Computed values

Experimentally, Sr2RuO4 (I4/mmm) has a volume of 13.75 Å³/atom (diffraction). B3LYP gives layered perovskite distrontium ruthenate an average volume per atom of 14 Å³ per atom.

QSGW with the vertex gives antifluorite potassium sulfide (at the r2SCAN+rVV10 geometry) a calculated smallest direct gap of 4.81 eV.